First-principles data

tetragonal UAs2 (uranium diarsenide) [P4/nmm]; PET-OMATPES (a learned potential that was trained on r²SCAN), at its own relaxed structure and not DFT's; volume 21.9 Å³/atom; vs measured: volume = 21.15 Å³/atom (diffraction)
rock-salt barium telluride [Fm-3m]; revPBE+D3; calculated least direct gap 2.00 eV
Mg3Al2Si3O12 garnet; r²SCAN0; formation energy -3.18 eV/atom; vs measured: formation enthalpy = -6286.5 kJ/mol (pyrope, 298.15 K)
tetragonal ordered Ba0.9Sr0.1TiO3 [P4]; LDA; volume 12.2 Å³/atom
monoclinic AlCl3 (aluminium chloride) [C2/m]; LAK; formation energy -1.82 eV/atom; vs measured: formation enthalpy = -704.3 kJ/mol (298.15 K, evaluated thermochemical table)
cubic ScNi2 [Fd-3m]; r²SCAN+rVV10; volume 13.2 Å³/atom; vs measured: volume = 13.84 Å³/atom (diffraction)
ilmenite-type nickel(II) titanate; r²SCANh (remark: without LO-TO splitting); highest zone-center phonon frequency 721 cm-1; vs measured: highest zone-centre phonon = 705 cm⁻¹ (powder, Raman spectroscopy)
cubic CePt2 [Fd-3m]; r²SCAN+D3; lattice constant a 7.718 Å; vs measured: a = 7.73 Å (polycrystal, X-ray diffraction)
half-Heusler HfCoSb [F-43m]; PBE0; calculated least direct gap 3.18 eV
hexagonal Sc5Ga3 [P63/mcm]; SCAN; net magnetic moment 0.06 μB/atom
weissbergite (TlSbS2) [P-1], on the r2SCAN+rVV10 structure; evGW0; calculated band gap 2.25 eV; vs measured: band gap = 1.67 eV (direct)
trigonal SrCd2Sb2 [P-3m1]; PBEsol; volume 29.6 Å³/atom; vs measured: volume = 30.04 Å³/atom (diffraction)
marcasite-type osmium diantimonide; r²SCAN0; calculated band gap 1.60 eV; vs measured: band gap = 0.2 eV
trigonal CoBr2 (cobalt bromide) [P-3m1]; vdW-DF3-opt2; calculated least direct gap 0.14 eV; vs measured: CoBr2 (P-3m1): band gap = 3.0 eV (film, 1 layer, scanning tunnelling spectroscopy)
demicheleite-(I) (bismuth sulfoiodide); PBE (remark: it relaxed far from the starting structure); formation energy -0.42 eV/atom; vs measured: formation enthalpy = -121.7 kJ/mol (powder, 298 K, EMF of concentration cells)
chalcopyrite ZnSnAs2 [I-42d]; BEEF-vdW; longitudinal speed of sound 4.15 km/s; transverse speed of sound 2.39 km/s; Debye temperature 262 K; vs measured: transverse speed of sound = 2.49 km/s, Debye temperature = 271 K (chalcopyrite)
palmierite-type barium orthovanadate; PBE+U; volume 16.3 Å³/atom; vs measured: volume = 15.70 Å³/atom (diffraction)
Eu9MgB20O41S2 [P63/m]; LDA; formation energy -3.00 eV/atom
orthorhombic CsHoZnTe3 [Cmcm], at the r2SCAN+rVV10 geometry; B3LYP (remark: 4f levels left out); calculated least direct gap 2.50 eV; vs measured: band gap = 2.12 eV (orthorhombic, approximate)
hexagonal V2CAs [P63/mmc]; SCAN; net magnetic moment 0.00 μB/atom
wurtzite beryllium oxide [P63mc]; B3LYP; calculated band gap 10.06 eV; vs measured: band gap = 10.6 eV
hexagonal Ce3Al; SCAN; lattice constant a 6.720 Å; lattice constant c 5.356 Å; vs measured: a = 7.04 Å (Ni3Sn type, low-temperature form)
Ca(OH)2 [P-3m1]; r²SCAN+D3; lattice constant a 3.567 Å; lattice constant c 4.766 Å; vs measured: a = 3.593, c = 4.909 Å (portlandite (CdI2 type), 299 K, X-ray diffraction)
tetragonal CeCu2Si2 [I4/mmm]; PBEsol; volume 15.8 Å³/atom; vs measured: volume = 16.59 Å³/atom (198 K, diffraction)
β-KBiSe2; r²SCANh; volume 30.4 Å³/atom; vs measured: volume = 30.22 Å³/atom (298 K, diffraction)
orthorhombic SrGa2S4 (strontium thiogallate) [Fddd], r2SCAN-optimized structure; r²SCANh; calculated band gap 3.92 eV; vs measured: band gap = 4.4 eV (orthorhombic)
defect chalcopyrite HgGa2Se4 [I-4]; r²SCAN-L; formation energy -0.56 eV/atom
tetragonal PbBrF (lead fluorobromide) [P4/nmm]; HSEsol; calculated least direct gap 3.37 eV
AgBiP2S6 [P-1]; PBE (remark: it relaxed far from the starting structure); lattice constant a 6.520 Å; lattice constant b 7.666 Å; lattice constant c 10.093 Å; cell angle α 96.64 degrees; cell angle β 89.49 degrees; cell angle γ 97.36 degrees; vs measured: a = 6.383, b = 7.144, c = 9.537 Å (single crystal, 298 K, single-crystal X-ray diffraction, on the paper's own axes)
chalcopyrite MgSiP2 [I-42d]; PBEsol; calculated band gap 1.15 eV; vs measured: band gap = 2.03 eV (chalcopyrite, 298 K, pseudodirect, E perpendicular to c, photoconductivity)
cubic FeAl2O4 (iron aluminate) [Fd-3m]; HSEsol; elastic constant C33 285 GPa; elastic constant C44 125 GPa; elastic constant C66 125 GPa; vs measured: C44 = 133.5 GPa (hercynite, spinel, single crystal, 298 K)
rock-salt CaO [Fm-3m], on the r2SCAN+rVV10 structure; r²SCAN (remark: of the electrons alone, at long wavelengths); refractive index 1.88; birefringence 0.000; vs measured: refractive index = 1.837 (single crystal, at 589 nm, 298 K)